compound  space group  system  theory  remark  result  measured
ZrTi2C3  P-3m1  B dopant on a C site (BC) (next to 3 Ti and 3 Zr), 1 in every 12 substituted  DFT (r2SCAN)  -  density of states within about 0.4 eV of the Fermi energy 0.173 states/eV per atom  -
YB6 (yttrium hexaboride)  Pm-3m  neutral C interstitial defect (C_i), 28-atom supercell, B-rich conditions  PET-OMat-S (machine-learned potential)  -  formation enthalpy 3.5 eV  -
GaTe (gallium monotelluride)  -  2D slab  DFT (PBE)  -  theoretical band gap 1.5 eV  -
ordered GaSe0.5S0.5  P3m1  2D slab, number of layers: 4  r2SCAN+D3(BJ)  -  theoretical min. direct gap 1.790 eV  -
Pb2SnSe3(11-20)  P-3m1  4.3 Å thick film  DFT (r2SCAN)  -  theoretical band gap 1.5 eV  Pb2SnSe3 (alloy, Fm-3m): band gap = 0.1 eV (film, doped, 2 K, infrared Landau-level magneto-spectroscopy)
ZrVS2Se2  Pm  sheet, 2 layers  PBE+D3(BJ)  doubtful  workfunction 5.4 eV  -
HfPtSi2  Pmn2_1  -  PET-OMat-S (machine-learned potential)  -  wavenumber of the lowest-lying optical phonon at the Brillouin zone centre (negative if imaginary) 73.10 cm⁻¹  -
YScTaNbO8  P2  -  GW (G0W0 from PBE)  -  theoretical band gap 5.4 eV  -
ordered Sn0.25Ge0.125Si0.625  Cmm2  As dopant on a Si site (AsSi) (site 3 of 3), 1 in every 20 substituted  DFT (r2SCAN)  doubtful: it includes the strain energy of another functional's geometry  ΔE_sub 0.3 eV  -
hcp palladium(10-10)  P6_3/mmc  14.4 Å thick film  revPBE  -  density of states within about 0.2 eV of the Fermi energy 2.176 states/eV per atom  -
ordered Hf0.25Ti0.75  P4/mmm  Ta dopant on a Hf site (TaHf), 1 in every 8 substituted  DFT (PBE)  -  length of lattice vector a 2.993 Å; c 8.283 Å; mean distance between the dopant and its 12 nearest neighbours 2.989 Å; relative change in mean atomic volume -0.731 %  -
zinc-blende gallium monophosphide(110)  F-43m  15.4 Å thick film  DFT (PBEsol)  -  theoretical band gap 1.0 eV  bulk GaP (cubic, F-43m): band gap = 2.26 eV (300 K)
BaPbSn2S4  C2/m  (010) surface, 10.5 Å film  DFT (PBEsol)  -  surface energy 0.5 J m⁻²  -
W2MoS4Se2  -  2D slab  DFT (PBEsol)  -  length of lattice vector a 3.186 Å; lattice parameter b 16.54 Å; distance between the outermost atomic planes 3.299 Å  -
Ga2AlAs3  P3m1  -  DFT (r2SCAN)  -  theoretical min. direct gap 0.923 eV  -
ordered Cs0.5Rb0.5MgBr1.5I1.5  P-6m2  -  BLYP+D3  -  m_e* 0.29 mₑ  -
HgZnSeTe  P3m1  -  LAK  -  hole conductivity effective mass (directional harmonic mean) 0.116 mₑ  -
In4PAs2Sb  Cmmm  neutral Sb vacancy, 32-atom cell, from the pure elements  PET-OMat-S (machine-learned potential)  -  formation enthalpy -0.4 eV  -
brookite titanium(IV) oxide(010)  Pbca  4.6 Å thick film  DFT (PBEsol)  -  theoretical min. direct gap 3.398 eV  bulk TiO2 (brookite, Pbca): band gap = 3.2 eV
ferroelectric orthorhombic hafnium(IV) oxide(100)  -  10.4 Å thick film  RPBE  -  VBM depth below vacuum 7.0 eV  -
ordered In0.5Ga0.5As  P3m1  -  SevenNet-l3i5+D3(BJ) (machine-learned potential)  -  atomic volume 26 A^3/atom  -
Co2C (dicobalt carbide)  Pnnm  (001)-oriented surface, 5.7 Å thick film  DFT (LDA)  -  mean NN distance 1.821 Å; extent of the slab's atomic coordinates along the surface normal 4.234 Å; smallest interatomic separation 1.797 Å  -
K (elemental potassium)  Im-3m  (001)-oriented surface, 7.8 Å thick film  DFT (PBEsol)  -  workfunction 2.1 eV  K (bcc, Im-3m): work function = 2.3 eV (polycrystal, photoelectric)
SnMgO2  Aem2  2D slab, 1 layer thick  rev-vdW-DF2  -  VBM depth below vacuum 5.3 eV  -